Simulation summary

Within r2SCAN+U, AgCoF5 in C2/c, No. 15 is found to have a net magnetization of 0.00 Bohr magnetons per atom. Within r2SCAN+rVV10, the K2CuNbS4 (010) surface in Fddd, No. 70 (terminated by 2 S, with K2CuNb beneath, from the bulk band edges) is found to have an electron affinity χ of 3.32 eV. As measured, Mn3(PO4)2 (P21/c) has a volume of 12.00 Å³/atom (diffraction). Mn3(PO4)2 in P21/c, No. 14 was studied in r2SCAN+U, where its volume equals 12.1 Å³/atom. Within r2SCAN+rVV10, the AgAuCl4 (001) surface in C2/c, No. 15 (terminated by half a layer of Ag, with Cl beneath, from the bulk band edges) is found to have an ionization potential (IP) of 6.88 eV.